Computed values

- Au [R-3m]: r2SCAN meta-GGA phonon-limited basal-plane resistivity at 300 K 3.275 μΩ cm, phonon resistivity ρph parallel to c at T = 300 K 3.757 μΩ cm, electron-phonon mass enhancement parameter λ 0.253, electron mean free path λ (300 K) 25.76 nm; vs measured: Au (Fm-3m): resistivity = 2.35 μΩ cm (bulk), resistivity = 2.2 μΩ cm (bulk value), electron–phonon coupling constant = 0.13 (femtosecond pump-probe reflectivity)
- HgZn4Te5 [R3m]: r2SCAN meta-GGA hole conductivity effective mass (directional harmonic mean) 0.238 m0
- W-Ag compound WAg5 [R32, #155]: SOGGA E_form 0.6 eV per atom
- Re-Ni compound ReNi2 [Cmcm, #63]: HSE06 hybrid DFT (remark: without LO-TO splitting) highest optical phonon frequency at Γ 283 cm⁻¹
- pyrochlore Sc2Si2O7 [Fd-3m], -1% biaxial strain in the (111) plane: DFT (PBEsol) volume 9 Å³/atom; vs measured: unstrained Sc2Si2O7 (C2/m): volume = 11.47 Å³/atom (diffraction)
- Y2Sc2Si2N [I4/mmm]: PET-OMat-S (machine-learned potential) lowest ω_opt(Γ) (< 0 if imaginary) 110.3 cm⁻¹
- rhombohedral KIO3 [R3m, #160]: HSE06 hybrid DFT calculated band-gap energy 3.9 eV; vs measured: KIO3 (P1): optical gap = 4.02 eV (single crystal, 298 K, optical absorption edge)
- ordered Cs1.25K0.75S0.5Se0.5 [Cm, #8], uniaxial strain ε = -1.2% along [100]: DFT (PBEsol) volume 41 Å³/atom
- ordered Al2Sn0.5Si0.5Te [I-4, #82], fixed Al4SnSiSe2 cell: DD-RSH-CAM calculated band-gap energy 1.2 eV
- WAlS4 (tungsten aluminum sulfide) [Cmmm, #65]: PET-OMAD-S (machine-learned potential) maximum zone-centre vibrational frequency of the computational cell 468.9 cm⁻¹
- ScHf3Zr2 [P-62m]: MS2 (remark: doubtful: it includes the strain energy of another functional's geometry) E_form 0.0 eV per atom
- ordered LaAu2Zn0.5Cd1.5 [C222, #21]: r2SCAN meta-GGA mean interatomic distance between cadmium and its 8 nearest neighbouring atoms 2.901 Å
- K2CaCdSb2 (potassium calcium cadmium antimonide) [P-4m2, #115], uniaxial strain ε = +1.2% along [100]: HSE06 hybrid DFT calculated Eg^dir 1.252 eV, strain-induced change in total energy 0.656 meV atom⁻¹, longitudinal stress in uniaxial tension (+) or compression (−) 0.498 GPa
- ordered CuGa0.5In1.5 [P-4m2, #115]: WC volume 19 Å³/atom
- Ga2BiSbS4 [P2, #3]: DFT (PBEsol) vt (polycrystal) 1.861 km s⁻¹, Debye characteristic temperature from elastic data 223.9 K
- InGaB3Sb5 [Cm, #8]: MACE-MPA-0 (machine-learned potential) lowest ω_opt(Γ) (< 0 if imaginary) 46.79 cm⁻¹